When the sodium silver niobium oxide NaAgNb₆O₁₆ (C2) is calculated with r2SCAN, the mean electronic dielectric constant ε∞ is 5.405 and the static refractive index n(0) averaged over directions is 2.325.
When Cd4SSe2Te (R3m) (-2% biaxial strain in the (10-10) plane) is calculated with Stillinger-Weber (force field), the lowest zone-centre optic mode frequency (negative when imaginary) is 44.83 cm^-1.
When K2RbLaI6 (R3) is calculated with SevenNet-l3i5 (machine-learned potential), the E_f is -1.6 eV atom⁻¹.
We ran PBEsol+D3(BJ) on sodium zinc arsenate (I-4) (uniaxial strain ∥ [100]: +2%, transverse dimensions constant) and found that its calculated Eg (direct) is 3.266 eV.
We ran TPSS on Y2ZrN3 (I4/mmm) (remark: doubtful: it includes the strain energy of another functional's geometry) and found that its E_f is -1.8 eV atom⁻¹.
We ran PET-OMat-S (machine-learned potential) on AgSbSe (C2/m) and found that its volume is 27 Å3/atom.
We ran vdW-DF-C09 on Li4H2O2BrCl (Pm) and found that its volume is 12 Å3/atom.
When Ag2HgGeSe3Te (Cm) is calculated with MS-B86bl (remark: doubtful: it includes the strain energy of another functional's geometry), the E_f is -0.1 eV atom⁻¹.
When In₆P₅As (Pmm2) is calculated with PET-OMAD-S (machine-learned potential), the E_f is -0.2 eV atom⁻¹.
When the radium titanium oxide RaTiO₃ (Pm-3m) is calculated with PET-MAD-S 1.6 (machine-learned potential), the lowest zone-centre optic mode frequency (negative when imaginary) is -110.0 cm^-1.
We ran r2SCAN on ordered Cd₀.₇₅Zn₀.₂₅S₀.₇₅Te₀.₂₅ (Pm) and found that its directionally averaged hole effective mass (harmonic mean) is 0.334 m0.
We ran GFN1-xTB (tight binding) on hexagonal boron nitride (+1.2% [11-20]/[0001] shear strain) (remark: doubtful: differences from other cells or methods may come from unequal k-meshes, smearings or other settings; without LO-TO splitting) and found that its highest optical phonon frequency at Γ is 1255 cm^-1. In experiments on unstrained BN (hexagonal, P63/mmc), the highest zone-centre phonon is 1370 cm⁻¹ (Lorentz oscillator parameters from literature infrared data).
When LaAgAu3In (R3m) is calculated with r2SCAN, the volume is 21 Å3/atom.
When LiHg₂TlSeS₃ (Cm) is calculated with PET-MAD-S 1.6 (machine-learned potential), the GH is 14.59 GPa, the Hill-averaged Young's modulus is 39.21 GPa, the ω_max(Γ) of the simulation cell is 362.9 cm^-1, the enthalpy of mixing ΔH_mix from the I-42m end members LiHg₂TlS₄ and LiHg₂TlSe₄ is 1.211 meV/atom, the Poisson's ratio νH in the Hill approximation is 0.344 and the aggregate compressional wave velocity VP is 3.112 km s⁻¹.
We ran PET-OMat-S (machine-learned potential) on TiMoGeC3 (P3m1) and found that its bulk elastic modulus is 162 GPa.
When intermetallic LiPdAl₂ (Fm-3m) is calculated with LDA, the near-Fermi-level density of states (DOS, window half-width ≈ 0.2 eV) is 0.224 states/eV per atom and the mean Fermi velocity ⟨vF⟩ is 10.62 10⁵ m/s.
We ran PBEsol on ordered Mg₀.₂₅Zn₀.₇₅S (Amm2) (remark: without LO-TO splitting) and found that its highest optical phonon frequency at Γ is 386 cm^-1.
We ran SCAN on the scandium titanium indium carbide ScTi₂InC (P4/mmm) and found that its near-Fermi-level density of states (DOS, window half-width ≈ 0.2 eV) is 0.646 states/eV per atom.
We ran PBEsol on intermetallic IrNiSn₄ (P4/mmm) and found that its bulk elastic modulus is 112 GPa.
When monoclinic cobalt diarsenide is calculated with r2SCAN, the shortest bond length from Co to its first coordination sphere is 2.300 Å and the maximum distance from Co to its first-shell neighbors is 2.398 Å.
We ran MS0 on ordered Ga₀.₆Al₀.₄P₀.₄Sb₀.₆ (R3m) (remark: doubtful) and found that its average electron effective mass is 0.20 m0.
We ran r2SCAN0 on Hf₂TiS₃Se₃ (P3m1) and found that its calculated Eg (direct) is 1.899 eV.
When LiHfNO (Pmmn) is calculated with PBEsol, the volume is 10 Å3/atom.
We ran HSEsol on SrTaO3 (Imma) and found that its near-Fermi-level density of states (DOS, window half-width ≈ 0.4 eV) is 0.192 states/eV per atom.